DFT-LDA run on SiSb2Te4 (R3m, No. 160), ordered R3m structure with 30% unlike-atom pairs (remark: doubtful: it includes the strain energy of another functional's geometry) finished: E_f = -0.04 eV per atom
rev-vdW-DF2 run on simple cubic arsenic finished: mean atomic volume = 20.5 A^3/atom; vs experimental value: As (R-3m): volume 21.53 Å³/atom (diffraction)
DFT (r2SCAN) run on PbCd3Te4 (R3m, No. 160) finished: direction-averaged hole mass m_h (harmonic mean) = 0.604 m_e
LDA (VWN) run on Co4Au5In (P4/mmm, No. 123) finished: net magnetic moment μ = 0.65 μB per atom
hybrid DFT (HSE06) run on Pb4Cd2Se3Te3 (Cm), at 1.5 GPa finished: calculated direct gap E_g,dir = 1.181 eV
PET-OMat-S (machine-learned potential) run on Ba2CdSeO6 (Fm-3m, No. 225) finished: v_L (polycrystal) = 5.328 km/s, transverse acoustic velocity v_T in polycrystalline form = 2.933 km/s, θ_D from elastic constants = 401.1 K
DFT (PBEsol) run on UIrSb (F-43m) finished: mean atomic volume = 22.9 A^3/atom
DFT (r2SCAN) run on LaAg4Al3 (R-3m, No. 166) finished: calculated bandgap energy = 0.00 eV
DFT (r2SCAN) run on ordered NiIrGe0.5Si0.5 (P4/mmm, No. 123) (remark: doubtful: it includes the strain energy of another functional's geometry) finished: E_f = -0.26 eV per atom
DFT (PBEsol) run on BaSrAgSb (F-43m, No. 216) finished: k (193 nm) = 1.558, birefringence n_∥ − n_⊥ relative to the optic axis = 0.000
PET-MAD-S 1.6 (machine-learned potential) run on In3GaAl2N6 (Cm, No. 8) finished: bulk modulus B_0 = 167 GPa
SCAN run on SnTi3C2Se2 (P3m1, No. 156), at 4 GPa finished: near-Fermi-level density of states (DOS, window half-width ≈ 0.2 eV) = 0.371 states/eV per atom
HSE06+D3(BJ) run on copper metasilicate (Pmma, No. 51) (remark: not the ground state) finished: calculated bandgap energy = 3.80 eV; vs experimental value: CuSiO3 (dehydrated dioptase, R-3): band gap 3.52 eV (powder, 300 K, UV-VIS reflectance)
MACE-MPA-0 (machine-learned potential) run on Ir2Ni (Pnma, No. 62) finished: mean atomic volume = 13.5 A^3/atom
r2SCAN+D3(BJ) run on WHfS2Te2 (P-3m1, No. 164), at 4.5 GPa finished: mean atomic volume = 20.6 A^3/atom
MS1 run on CsICl6 (R-3, No. 148) finished: calculated bandgap energy = 2.72 eV